Ba2Ir2S5 (P21/m) by r²SCAN → net spin moment 0.00 μ_B/atom
BaAlO₄ (C222₁) by r²SCAN (remark: the magnetic order is undecided) → net spin moment 0.17 μ_B/atom
Bi₃Cr₂ (Pm) by r2SCAN+rVV10 → net spin moment 0.00 μ_B/atom
Mo₃PN₄ (P6₃/mcm) by r2SCAN+rVV10 → net spin moment 0.00 μ_B/atom
LaYb2N3 (P4mm) by r²SCAN (remark: the magnetic order is undecided) → net spin moment 0.00 μ_B/atom
NiLa₂Si (Amm2) by r²SCAN → net spin moment 0.00 μ_B/atom
Ru₂Ti (Cm) by r²SCAN → net spin moment 0.00 μ_B/atom
TaGaPtTe₅ (Cm) by r2SCAN+rVV10 → net spin moment 0.00 μ_B/atom
CdIrTh₂ (Cmcm) by r²SCAN → net spin moment 0.00 μ_B/atom
PdNi₂Co₁₅ (P3̄1m) by r²SCAN → net spin moment 1.70 μ_B/atom
Cr₃LaAs₃ (P4/nmm) by r2SCAN+rVV10 (remark: the magnetic order is undecided) → net spin moment 0.00 μ_B/atom
LaMn2Si2 (I4/mmm) by r²SCAN → net spin moment 0.00 μ_B/atom; vs experimental value: net moment = 0.688 μB/atom (give or take 0.08, the ferromagnetic component of a canted order, at 3 K, by neutron diffraction, on a powder)